| Compound | Symmetry | System | experiment | Method | Mean atomic volume [Å3/atom] |
|---|---|---|---|---|---|
| YGaH6 | R-3m | (0001) in-plane biaxial strain of -1% | - | DFT-HSE06 | 8.4 |
| Hg2BC2 | I4/mmm | - | - | PET-OMat-S (machine-learned potential) | 14.4 |
| BaCdH2O2At2 | Cm | - | - | DFT (LDA) | 23.2 |
| RbScO2 | P63/mmc | - | volume = 14.63 Å³/atom (diffraction) | DFT-r2SCAN | 14.6 |